Calculated properties

At the PBE level, Mn3ZnN (Pm-3m) shows a D(E) averaged from about 0.2 eV below to about 0.2 eV above EF of 0.765 states/eV per atom, a spin polarisation near the Fermi level of -20.20 % and a max. atomic spin moment ms of 1.356 μ_B. In the lab, it shows an ordered moment of 1 μB (cubic, for Mn, 4.2 K, Mn II site). At the vdW-DF-cx level, GaAlB2N4 (Amm2) (-1% uniaxial strain along [100]) shows a hole effective mass (harmonic mean over directions) of 0.649 m_0, a strain energy per atom of 1.313 meV atom⁻¹ and a uniaxial normal stress (compression negative) of -5.053 GPa. At the SevenNet-l3i5 (machine-learned potential) level, B2 CoFe (Pm-3m) (+1% biaxial strain in the (001) plane) shows an atomic volume of 11.5 Å^3/atom. Experiment gives unstrained CoFe (Pm-3m) a volume of 11.66 Å³/atom (diffraction). At the GFN1-xTB (tight binding) level, hcp Ir (P63/mmc) (-3% biaxial strain in the (0001) plane, other dimensions held) shows a strain energy per atom of 46.22 meV atom⁻¹ and a mean in-plane stress σ∥ (positive = tensile) of -17.63 GPa. According to PBEsol, ScAlN2 (P4/mmm) (+1.6% biaxial strain in the (110) plane) has a lattice parameter a of 3.047 Å, a unit-cell parameter c of 4.384 Å, a density of 4.079 g/cm3, a mean nearest-neighbor separation of 2.127 Å, a smallest first-neighbour distance of scandium of 2.127 Å and a distance from scandium to the furthest atom in its first coordination sphere of 2.192 Å. According to rev-vdW-DF2, Pb2SSe (Amm2) has an effective mass of electrons of 0.14 m_0. According to PET-OMat-S (machine-learned potential), Na4SrSe2I2 (P4/mmm) has an atomic volume of 36.4 Å^3/atom. According to HSE06, Cu2Sc3GaO8 (R-3m) (+3% biaxial strain in the (11-20) plane, other dimensions held) has a total magnetic moment per atom of 0.14 μ_B/atom. At the HSE06 level, MgCd2SeTe2 (P3m1) shows a calculated Eg (direct) of 1.328 eV. According to PBE, HfNbGe2Si2 (C2) (+0.5% uniaxial strain along [010]) has a distance from hafnium to the furthest atom in its first coordination sphere of 3.365 Å and a mean lateral strain ε_lat of -0.055 %. At the PBE level, Ba2MnNiO6 (P4/mmm) (+1% uniaxial strain along [110]) shows an atomic volume of 12.5 Å^3/atom. According to PBEsol, AlYSc2O6 (P4/mmm) has a formation energy of -2.48 eV atom⁻¹.